DFT results

crystal, symmetry, case, functional, remark, result, experiment
MgCd5Se2Te4, P3m1, "neutral Se vacancy (site 2 of 2), 36-atom cell, from the pure elements", r2SCAN+D3(BJ)-ATM, -, E_f 3.18 eV, -
MgV2Ga4, I4/mmm, "neutral gallium monovacancy, 28-site supercell", r2SCAN+SOC, -, density of electronic states g(E) within roughly 0.4 eV on either side of the Fermi level 0.537 states/eV per atom, -
SnGe6, R-3m, "neutral germanium monovacancy (site 1 of 6), 42-site supercell", r2SCAN meta-GGA, -, density of electronic states g(E) within roughly 0.4 eV on either side of the Fermi level 0.150 states/eV per atom, -
GaAl2C, P6_3/mmc, -, HSE06 hybrid DFT, doubtful, density of electronic states g(E) within roughly 0.4 eV on either side of the Fermi level 0.149 states/eV per atom, -
Sc4CoAl3, P4/mmm, "ruthenium-on-cobalt substitution, 1 in every 4 substituted", optPBE-vdW, -, substitutional energy -0.64 eV, -
Mg3PdGa2Al3, P31m, "neutral gallium monovacancy, 27-atom host supercell, chemical potentials taken from the elemental phases", WC, doubtful: it includes the strain energy of another functional's geometry, E_f 1.27 eV, -
Y2CBrCl, P1, -, rev-vdW-DF2, -, average volume per atom 22.7 Å³/atom, -
SrNiSi2, R-3m, "arsenic-on-silicon substitution, 1 in every 16 substituted", DFT (PBEsol), -, density of electronic states g(E) within roughly 0.4 eV on either side of the Fermi level 0.342 states/eV per atom, -
Mg2Y3In, P-3m1, -, DFT (PBEsol), -, average volume per atom 26.0 Å³/atom, -
rhombohedral BiFeO3, R3c, "K substituting for Bi, 1 in 8", r2SCAN meta-GGA, doubtful, substitutional energy 0.12 eV, -
Hf3S4Te2, C2/m, "niobium-on-hafnium substitution (5-fold site), 1 in every 9 substituted", r2SCAN+D3(BJ), -, "unit-cell edge length a 15.12 Å; unit-cell parameter b 3.684 Å; c-axis lattice parameter 8.875 Å; ⟨dNN⟩ (dopant site, 5-fold coordination) 2.511 Å; per-atom volume change ΔV/V0 -1.538 %", -
Cd2In2O5, R3m, -, DFT (PBEsol), -, Hill shear modulus 26.66 GPa; VRH-averaged elastic modulus E 74.91 GPa; C11 176.0 GPa; C12 133.6 GPa; C13 92.76 GPa; C33 194.9 GPa, -
Ca2Pt4Zn3Sn, P-4m2, "neutral zinc monovacancy (8-fold site), 30-site supercell", TM, -, density of electronic states g(E) within roughly 0.4 eV on either side of the Fermi level 0.351 states/eV per atom, -
Ti2Ni(100) slab, I4/mmm, 13.4-Å-thick slab, HSE06 hybrid DFT, -, density of electronic states g(E) within roughly 0.2 eV on either side of the Fermi level 0.513 states/eV per atom, -
IrNiCu2Ag3, Cm, -, HISS, -, calculated band gap 0.00 eV, -
TiS (titanium monosulfide), P-6m2, "manganese-on-titanium substitution, 1 in every 18 substituted", SOGGA, -, density of electronic states g(E) within roughly 0.4 eV on either side of the Fermi level 0.383 states/eV per atom; electron spin polarization in an energy window around EF 13.25 %; net spin magnetisation per cell 2.747 μ_B; largest single-site spin moment (m_max) 3.224 μ_B, -
AgCu4Zn5(101) slab, P4/mmm, 11.2-Å-thick slab, PET-OMAD-S (machine-learned potential), -, E_surf 1.53 J m⁻², -
Ca2Cu4ZnGe3, P-4m2, -, r2SCAN meta-GGA, -, unit-cell edge length a 4.109 Å; c-axis lattice parameter 10.11 Å, -
MoSi2-type Cr2Al, -, "niobium-on-aluminum substitution, 1 in every 9 substituted", HSE06 hybrid DFT, -, density of electronic states g(E) within roughly 0.4 eV on either side of the Fermi level 0.435 states/eV per atom, -
SrVNiAs2, I-4m2, "platinum-on-nickel substitution, 1 in every 5 substituted", r2SCAN meta-GGA, -, "unit-cell edge length a 3.999 Å; c-axis lattice parameter 12.51 Å; ⟨dNN⟩ (dopant site, 4-fold coordination) 2.535 Å; per-atom volume change ΔV/V0 1.196 %", -
Ag3PO4 (silver phosphate), R3c, -, MACE-MPA-0 (machine-learned potential), -, average volume per atom 14.5 Å³/atom, Ag3PO4 (P-43n): volume = 13.68 Å³/atom (diffraction)
chalcopyrite copper aluminum ditelluride, -, "beryllium-on-aluminum substitution, 1 in every 8 substituted", r2SCAN meta-GGA, doubtful, substitutional energy 0.68 eV, -
Ag2CoAlF7 weberite, -, "oxygen-on-fluorine substitution (next to 2 Co), 1 in every 28 substituted", r2SCAN meta-GGA, doubtful: the cell isn't fully relaxed, net spin magnetisation per cell 13 μ_B; largest single-site spin moment (m_max) 2.832 μ_B, -
Fr2MoOCl5, I4mm, -, DFT (PBEsol), -, average volume per atom 30.4 Å³/atom, -